DFT results

## Sr3Si2Sb4 in C2/c, No. 15, selenium substitutional on antimony (next to 1 Si), 1 of 16 replaced
r2SCAN+rVV10 results
remark: doubtful: it includes the strain energy of another functional's geometry
substitutional energy: -1.11 eV

## Ti4ZnSiC2 in P-6m2, No. 187, neutral titanium monovacancy (site 1 of 2), supercell size: 32 atoms, reference: pure elements
DFT-PBE results
E_form: 5.18 eV

## (110)-oriented chalcopyrite magnesium germanium diarsenide surface, 8.4 Å thick
SevenNet-0 (machine-learned potential) results
surface energy γ: 0.53 J/m²

## cadmium metatitanate (CdTiO3) in R3c, No. 161
DFT-PBE results
mean atomic volume: 11.7 Å^3/atom
measured: CdTiO3 (Pna21): volume 11.03 Å³/atom (diffraction)

## ordered Ge0.25Si0.75O2 in Cmmm, No. 65
HSE06@PBE results
calculated largest energy gap near the Fermi level: 5.412 eV
calculated E_LUMO − E_HOMO: 5.412 eV

## BiSbSeTe2 in R3m, No. 160, phosphorus substitutional on selenium, 1 of 7 replaced
rSCAN results
remark: doubtful: it includes the strain energy of another functional's geometry
substitutional energy: 1.57 eV

## ordered GaAs0.75Sb0.25 in Pmm2, No. 25
DFT (LDA) results
remark: doubtful: it includes the strain energy of another functional's geometry
ΔEf: -0.26 eV/atom

## (11-20)-oriented InBPSb surface in P3m1, No. 156, 7.8 Å thick
DFT-PBEsol results
surface energy γ: 0.52 J/m²